{"formula": "TlCl", "sg": "Fm-3m", "measured": "TlCl (Pm-3m): volume 29.68 Å³/atom (diffraction)", "xc": "TM", "mean atomic volume [Å³ per atom]": 32.3}